Q: What does DFT-r2SCAN give for Fe5 Mn3 in Pmm2, No. 25?
A: The volume is 13 Å³/atom.

Q: What does DFT-r2SCAN give for CsCl-type CaPd?
A: The volume is 21 Å³/atom.

Task: estimate the r2SCAN+rVV10 result for Cr1 Se3 Tb1 in Pnma, No. 62.
Answer: volume 21 Å³/atom

Task: estimate the DFT-r2SCAN result for Na1 O1 Tl1 in C2/m, No. 12.
Answer: volume 19 Å³/atom

Q: What does DFT-r2SCAN give for H8 Mg3 Rb2 in R-3m, No. 166?
A: The volume is 16 Å³/atom.

Task: estimate the DFT-r2SCAN result for Ba2 O6 Te1 Zn1 in Fm-3m, No. 225.
Answer: volume 14 Å³/atom

Q: What does DFT-r2SCAN give for HfNi5 in F-43m?
A: The volume is 12 Å³/atom.

As measured, B3 Cr2 (Cmcm) has a volume of 8.10 Å³/atom (diffraction).
Q: What does DFT-r2SCAN give for B3 Cr2 in Cmcm, No. 63?
A: The volume is 8 Å³/atom.

Q: What does DFT-r2SCAN give for In1 Li6 Rh1 in R3m, No. 160 (spin-unpolarized)?
A: The volume is 16 Å³/atom.

Q: What does DFT-r2SCAN give for B3 Mo3 Ni1 in Cmcm, No. 63?
A: The volume is 10 Å³/atom.

Q: What does DFT-r2SCAN give for YCo9Si4 in I4/mcm?
A: The volume is 12 Å³/atom.

Task: estimate the DFT-r2SCAN result for Al7 N8 Y1 in Cm, No. 8.
Answer: volume 11 Å³/atom

When K3 Si1 Te3 (C2/m) is measured, the volume is 37.13 Å³/atom (diffraction).
Task: estimate the DFT-r2SCAN result for K3 Si1 Te3 in C2/m, No. 12.
Answer: volume 38 Å³/atom

In experiments on Ga2Se3 (Cc), the volume is 24.56 Å³/atom (diffraction).
Q: What does DFT-r2SCAN give for gallium(III) selenide in R-3c, No. 167?
A: The volume is 22 Å³/atom.

Task: estimate the DFT-r2SCAN result for C2 Ga1 Ta3 in P6_3/mmc, No. 194.
Answer: volume 13 Å³/atom

Task: estimate the DFT-r2SCAN result for La2 Pt1 in P4/mmm, No. 123.
Answer: volume 34 Å³/atom